Computed values

We ran LDA on InGa3Se4 [P3m1] and found that its mean electron mass is 0.09 m_e.
We ran r2SCAN+D3(BJ) on Sc3AlN4 [Pm] and found that its mean electron mass is 0.57 m_e.
We ran GGA-PBEsol on Sc3In2N5 [C2/m] ([001] axis strained uniaxially by +0.5%) (remark: doubtful: the differences between the cells may be largely numerical noise or rounding) and found that its mean electron mass is 0.50 m_e.
When a two-dimensional structure of NbS2Br2 is calculated with GGA-PBEsol, the mean electron mass is 0.89 m_e.
When BaAlSiH [P3m1] (-0.5% equibiaxial strain in (0001)) is calculated with rSCAN, the mean electron mass is 0.29 m_e.
When LuAgNF [R3m] is calculated with MS2, the mean electron mass is 0.44 m_e.
We ran GGA-PBEsol on Ge4SSe2Te [Pm] and found that its mean electron mass is 0.25 m_e.
We ran LDA on SnSi5Ge6 [Pm] ([100] axis strained uniaxially by +0.8%) (remark: doubtful: the gap is so narrow that the bands may be inverted) and found that its mean electron mass is 0.35 m_e.
We ran GGA-PBE on otavite (cadmium(II) carbonate) (-1.5% equibiaxial strain in (10-10)) and found that its mean electron mass is 0.57 m_e.
We ran LDA on AlBN2 [P-4m2] (-2.4% equibiaxial strain in (001)) and found that its mean electron mass is 0.49 m_e.
When WMoSe4 [P-6m2] (-0.8% equibiaxial strain in (0001)) is calculated with vdW-DF, the mean electron mass is 0.52 m_e.
When GaIn3O6 [R3] is calculated with WC, the mean electron mass is 0.14 m_e.
We ran GGA-PBEsol on Zr3GeO8 [Pmmm] and found that its mean electron mass is 0.33 m_e.
When Ba4MgZnAs4 [I222] ((001) in-plane biaxial strain of -2.25%, no out-of-plane cell relaxation) is calculated with GGA-PBE, the mean electron mass is 0.34 m_e.
When 21R-carborundum [R3m] ([0001] axis strained uniaxially by +1.5%) is calculated with PBE+D3(BJ), the mean electron mass is 0.52 m_e. Experimentally, unstrained SiC (α, P63mc) has an electron mass of 0.6 m_e (averaged effective mass).
When Mg3Cd2Zn3O8 [P3m1] is calculated with GGA-PBE, the mean electron mass is 0.19 m_e.
When LaYAl2O6 [P4/mmm] is calculated with GGA-PBEsol, the mean electron mass is 0.49 m_e.
When elemental silicon [C2/m] ([100] axis strained uniaxially by +2.4%) is calculated with GGA-PBEsol (remark: doubtful: the gap is so narrow that the bands may be inverted), the mean electron mass is 0.30 m_e. In experiments on unstrained Si (phase not stated), the electron mass is 0.19 m_e (smallest effective mass).
We ran GGA-PBEsol on Ga3AlO6 [Cm] (-1% biaxial strain in the (010) plane) and found that its mean electron mass is 0.28 m_e.
We ran mBJ on InAl2N3 [P3m1] and found that its mean electron mass is 0.28 m_e.
When Li2CuTeS3I [Cm] (-1% equibiaxial strain in (010)) is calculated with GGA-PBEsol, the mean electron mass is 0.35 m_e.
We ran GGA-PBE on TlGaSeTe [Fmmm] ([100] axis strained uniaxially by +1%) and found that its mean electron mass is 0.46 m_e.
We ran LDA on Pb3Zn2S3Se2 [R3m] (cell parameters taken from Cd3Zn2S3Se2) (remark: doubtful: a control may not isolate what it is meant to, or may not be quite as described) and found that its mean electron mass is 0.61 m_e.
We ran GGA-PBE on GaAl3O6 [Cm] and found that its mean electron mass is 0.33 m_e.
We ran r²SCAN on Li2N2S3O3 [C2] (+2% [100] uniaxial strain, lateral dimensions fixed) and found that its mean electron mass is 2.07 m_e.
We ran RPBE on cubic SrTiO3 [Pm-3m] and found that its mean electron mass is 0.61 m_e. When it is measured, the electron mass is 1.5 mₑ (a cyclotron mass, at a low temperature, by quantum oscillations, on electron-doped single crystals).
When KLaHfO4 [P4/nmm] is calculated with r²SCAN, the mean electron mass is 1.11 m_e.
When CsLiZnF4 [P4/mmm] is calculated with r²SCAN, the mean electron mass is 0.55 m_e.
When PbZnTe2 [P-6m2] is calculated with PBE+D3(BJ)+U, the mean electron mass is 0.10 m_e.
We ran RPBE on CdTiN2 [R-3m] and found that its mean electron mass is 1.08 m_e.
When matlockite (PbFCl) is calculated with GGA-PBE, the mean electron mass is 0.44 m_e.
We ran SCAN on HfSn3O8 [P2] and found that its mean electron mass is 0.29 m_e.